Simulation summary

| crystal | space group | case | method | calculated band gap [eV] | experiment |
|---|---|---|---|---|---|
| wurtzite GaN | P63mc | - | GW (G0W0 from PBE) | 3.12 | band gap = 3.4 eV (bulk) |
| InP | - | -1.5% uniaxial strain along [111] | HSE | 1.28 | unstrained InP (F-43m): band gap = 1.35 eV (300 K) |
| zinc-blende GaSb | F-43m | at 2 GPa | MS2 | 0.67 | GaSb (cubic, F-43m) at ambient pressure: band gap = 0.7 eV (300 K) |
| c-BN | - | -3% uniaxial strain along [110] | PBE+D3(BJ) | 4.17 | unstrained BN (cubic, F-43m): band gap = 6.4 eV |
| ordered Mg0.5Zn0.5Se | #156 | - | HSE | 2.81 | - |
| C15 YAl2 | - | - | GGA-PBE | 0.00 | band gap = 0 eV (a metal, no gap) |
| fcc Ti | - | at 12 GPa | DFT-LDA | 0.00 | Ti (hexagonal) at ambient pressure: band gap = 0 eV (a metal, no gap) |
| La6AlInN2 | #225 | - | DFT-LDA | 0.00 | - |
| Ruddlesden-Popper Ba2SnO4 | - | at 4.5 GPa | WC | 2.96 | - |
| Ga2AlN3 | #119 | +0.5% biaxial strain in the (001) plane | GGA-PBE | 2.53 | Ga2AlN3 (alloy, P63mc): band gap = 4.09 eV (film, photoluminescence peak) |
| ordered Zn0.5Cd0.5O | #123 | - | DFT-LDA | 0.00 | - |
| MgO | - | +2.4% biaxial strain in the (001) plane | GW (G0W0 from PBE) | 6.72 | unstrained MgO (rock-salt, Fm-3m): band gap = 8.0 eV (approximate value) |
| AlAs | - | - | WC | 1.41 | band gap = 2.17 eV (300 K, indirect) |
| Ta3Sb | Pm-3n | - | MS2 | 0.00 | band gap = 0 eV (A15, a metal, no gap) |
| zinc-blende ZnS | F-43m | +1% uniaxial strain along [111] | GW (G0W0 from PBE) | 3.31 | unstrained ZnS (zinc blende, F-43m): band gap = 3.7 eV |
| tetragonal BaO2 | #139 | -2.4% biaxial strain in the (001) plane | r²SCAN | 2.89 | - |
| rocksalt SrO | - | at 12 GPa | HSE06@PBE | 4.95 | SrO (Fm-3m) at ambient pressure: band gap = 5.7 eV |
| Ca2ZnP2 | #139 | - | GGA-PBEsol | 0.22 | - |
| β-tin Si | - | - | SCAN | 0.00 | Si (diamond, Fd-3m): band gap = 1.11 eV (298 K) |
| dolomite-type SrB2SnO6 | R-3 | - | DFT-LDA | 3.69 | - |
| InAl2P2As | I-4m2 | on the lattice of GaAl2P2As | HSE | 2.11 | - |
| LuBi2O4Cl | #123 | - | HSE06@PBE | 2.44 | - |
| perovskite CsCaF3 | - | at 6 GPa | GGA-PBEsol | 7.63 | - |
| delta-AuSn | P63/mmc | +0.8% biaxial strain in the (11-20) plane | r²SCAN | 0.00 | unstrained AuSn (B8_1, P63/mmc): band gap = 0 eV (a metal, no gap) |
| Li3As | #194 | - | B3LYP | 1.88 | - |
| CdGeN2 | #166 | - | HSE06@PBE | 1.24 | - |
| CsCdBr3 | P63/mmc | - | HSE06@PBE | 4.02 | optical gap = 4.1 eV (experimental value quoted from earlier work) |
| KLiTe | #129 | - | GW (G0W0 from PBE) | 3.94 | - |
| CaCl2 | #225 | on the lattice of SrCl2 | DFT-LDA | 4.58 | unstrained CaCl2 (Pnnm): band gap = 10.5 eV (single crystal, XPS and quantum yield) |
| B2 IrAl | #221 | at 2.5 GPa | GGA-PBEsol | 0.00 | - |
| TlCu2Se2 | #139 | - | optB88-vdW | 0.00 | - |
| In2AlAs3 | #119 | on the lattice of In2AlP3 | revPBE+D3(BJ) | 1.03 | - |